Computed values

- TaNb<sub>4</sub>Ge<sub>3</sub> (I4/mcm), (100) surface plane, 10.1-Å-thick slab: DFT (r2SCAN) calculated band gap 0.00 eV
- TlFeBr4 (Pnna), (001) surface, 15.2 Å film: HISS (remark: not the ground state) calculated band gap 3.41 eV
- Ca2Al2SiGeO8F2 (C2): hybrid DFT (HSE06) ρ 3.733 g cm⁻³, mean nearest-neighbour distance 1.805 Å, lattice parameter a 6.531 Å, lattice constant b 8.591 Å, c 7.034 Å, lattice parameter β (conventional cell) 115.4 deg
- Ca<sub>3</sub>SiO (Imma), S-for-Si substitution, substituted fraction x = 1/6: DFT (LDA) calculated largest energy gap near the Fermi level 0.266 eV, calculated occupied-unoccupied gap 0.000 eV [observed: undoped Ca3SiO (Imma): band gap = 0.87 eV (powder, diffuse reflectance)]
- Zr<sub>3</sub>Au<sub>2</sub>Zn<sub>4</sub> (C2/m), (001) surface plane, 14.0-Å-thick slab: optB88-vdW calculated band gap 0.00 eV
- δ-Pd<sub>2</sub>Al<sub>3</sub>: DFT (PBEsol) DOS within ~0.2 eV of E<sub>F</sub> 0.231 states/eV per atom
- TaNi<sub>2</sub>Te<sub>3</sub>, Pd-for-Ni substitution (9-fold site) in a sheet, substituted fraction x = 1/12: hybrid DFT (HSE06) DOS within ~0.4 eV of E<sub>F</sub> 0.275 states/eV per atom
- ZrP2S6 (P42/m): PBE0 calculated largest energy gap near the Fermi level 3.297 eV, calculated occupied-unoccupied gap 3.297 eV
- ScBiS<sub>3</sub> (P2<sub>1</sub>/m), Sb-for-S substitution (next to 3 Bi), substituted fraction x = 1/24: DFT (LDA) (remark: doubtful) calculated largest energy gap near the Fermi level 0.689 eV
- NaLi2BiBr6 (R3), neutral Br vacancy (site 2 of 2), 40-atom cell, from the pure elements: DFT (PBEsol) E<sub>f</sub> 2.60 eV
- Li4SrBi2 (R-3m), neutral Li vacancy (6-fold site), 49-atom cell, from the pure elements: TM (remark: doubtful: it includes the strain energy of another functional's geometry) E<sub>f</sub> 1.29 eV
- Pt<sub>2</sub>Pd<sub>2</sub>Ni<sub>5</sub> (C2/m), (100) surface plane, 10.4-Å-thick slab: DFT (LDA) (remark: doubtful: it includes the strain energy of another functional's geometry) surface energy σ 2.50 J m-2
- Mg<sub>2</sub>Zn<sub>5</sub>O<sub>7</sub> (R-3m), Al-for-Zn substitution (site 2 of 3), 20% Al doping: hybrid DFT (HSE06) (remark: doubtful) net spin magnetic moment per cell 0.125 μB, maximum spin magnetic moment on a single atom 0.046 μB
- Sc2TaNbO8 (P2), Cd substituting for Sc (site 2 of 2), 1 in 4: DFT (r2SCAN) net spin magnetic moment per cell 0.999 μB, maximum spin magnetic moment on a single atom 0.145 μB
- Ca<sub>2</sub>Ir<sub>5</sub>B<sub>4</sub> (Fmmm): OFR2 DOS within ~0.4 eV of E<sub>F</sub> 0.333 states/eV per atom
- CaY<sub>2</sub>HfAs<sub>4</sub> (P2/m), Ta-for-Hf substitution, substituted fraction x = 1/4: hybrid DFT (HSE06) substitution energy E<sub>sub</sub> 2.06 eV
- BaSrPBr (R3m): PET-OMat-S+D3(BJ) (machine-learned potential) K<sub>0</sub> 30 GPa
- Cs<sub>3</sub>F<sub>2</sub>Cl (P-3m1): PBEsol+D3(BJ) (remark: doubtful: it includes the strain energy of another functional's geometry) ΔH<sub>f</sub> -2.71 eV per atom
- ZnAs<sub>2</sub>F<sub>12</sub> (P-1), Cl-for-F substitution (site 6 of 6), substituted fraction x = 1/36: HSE06+D3(BJ) calculated largest energy gap near the Fermi level 4.201 eV, calculated occupied-unoccupied gap 4.201 eV
- YBiO<sub>2</sub>I<sub>2</sub>, sheet: DFT (r2SCAN) (remark: doubtful) EA 4.24 eV
- Sc2Te3 (R-3): DFT (r2SCAN) lattice parameter a 7.196 Å, c 20.52 Å, ρ 5.118 g cm⁻³, mean nearest-neighbour distance 2.914 Å, average distance from Sc to its 6 nearest neighbors 2.934 Å [observed: Sc2Te3 (phase not stated): density = 5.29 g/cm³]
- Pd<sub>5</sub>Ni (P4/mmm), (110) surface plane, 7.7-Å-thick slab: BEEF-vdW (remark: doubtful: it includes the strain energy of another functional's geometry) surface energy σ 1.52 J m-2
- CsLaSnF6 (P321): vdW-DF-cx (remark: doubtful) hole effective mass (harmonic mean over directions) 2.977 mₑ
- BaNi<sub>4</sub>O<sub>8</sub> (R-3m), Bi-for-Ni substitution (site 1 of 2), 25% Bi doping: hybrid DFT (HSE06) net spin magnetic moment per cell 3 μB, maximum spin magnetic moment on a single atom 0.934 μB